1. PtI4 in I41/a: r2SCAN+rVV10 calculated band gap E$_g$ 0.8 eV
2. Bi$_2$CdSe$_4$ in #12: G0W0 with spin-orbit coupling calculated band gap E$_g$ 1.2 eV
3. elpasolite Cs2KInF6 in Fm-3m: HSE calculated band gap E$_g$ 7.8 eV
4. CePdIn in P-62m: GGA-PBE calculated band gap E$_g$ 0.0 eV [measured: band gap = 0 eV (a metal, no gap)]
5. La$_3$Al in #221: r²SCAN calculated band gap E$_g$ 0.0 eV [measured: band gap = 0 eV (a metal, no gap)]
6. AuAsO$_4$ in #15: r2SCANh calculated band gap E$_g$ 3.4 eV
7. Li$_2$BeH$_4$ in #122: r²SCAN calculated band gap E$_g$ 5.0 eV
8. PdRhF$_6$ in #148: r²SCAN calculated band gap E$_g$ 0.2 eV
9. inverse perovskite LiBaF$_3$, start: r²SCAN: GW (G₀W₀@r2SCAN) calculated band gap E$_g$ 10.9 eV [measured: band gap = 9.8 eV]
10. Cs2AgCuO4 in Amm2: HSE calculated band gap E$_g$ 2.8 eV
11. MoF$_3$ in #167: r2SCANh calculated band gap E$_g$ 3.7 eV
12. chalcopyrite LiGaTe2 in I-42d: DD-r2SCANH with spin-orbit coupling calculated band gap E$_g$ 2.6 eV [measured: band gap = 2.31 eV (chalcopyrite)]
13. Ag$_3$CuS$_2$ in #12: r2SCANh calculated band gap E$_g$ 1.9 eV [measured: Ag3CuS2 (tetragonal, I41/amd): band gap = 1.05 eV (298 K, direct, approximate value)]
14. AgAuS in #67: r²SCAN calculated band gap E$_g$ 2.0 eV
15. Na2Be2AsP in Pmma: HSEsol calculated band gap E$_g$ 2.0 eV
16. MnMoBr$_4$ in #112: r2SCAN+U+rVV10 calculated band gap E$_g$ 3.0 eV
17. BaPdZnAs$_2$ in #139: GGA-PBE calculated band gap E$_g$ 0.0 eV
18. K2CdO2 in Pbcn: HSE calculated band gap E$_g$ 2.8 eV
19. BaNb$_2$P$_2$ in #139: r²SCAN calculated band gap E$_g$ 0.0 eV
20. Lu$_2$ZrO$_4$(SeO$_4$) in #82: HSE calculated band gap E$_g$ 4.6 eV
21. LiMnP in #129: HSE06+D3 calculated band gap E$_g$ 1.4 eV
22. Tl$_5$S$_2$Br in #140: r2SCAN+rVV10 calculated band gap E$_g$ 0.6 eV
23. Ba$_3$MnO$_4$ in #4: r2SCAN+rVV10 calculated band gap E$_g$ 1.4 eV
24. PtHf$_2$O$_6$ in #136: HSE calculated band gap E$_g$ 2.8 eV
25. CdGeO3 in C222: r²SCAN calculated band gap E$_g$ 2.3 eV
26. KLuHgTe$_3$ in #166: r²SCAN calculated band gap E$_g$ 1.0 eV
27. Mg4Nb2O9 in P-3c1: HSE calculated band gap E$_g$ 5.4 eV
28. Li$_6$CuAsS$_2$ in #194: HSE calculated band gap E$_g$ 1.0 eV
29. BaCuScSe$_3$ in #63: DD-r2SCANH with spin-orbit coupling calculated band gap E$_g$ 1.6 eV
30. YCoBN in P4/nmm: GGA-PBE calculated band gap E$_g$ 0.0 eV
31. TlTaS$_3$ in #33: HSE calculated band gap E$_g$ 1.9 eV [measured: TlTaS3 (chain structure of edge-sharing double octahedra, Pnma): band gap = 0.78 eV (powder, optical measurement)]
32. RbLiMnO$_2$ in #12: HSE calculated band gap E$_g$ 3.3 eV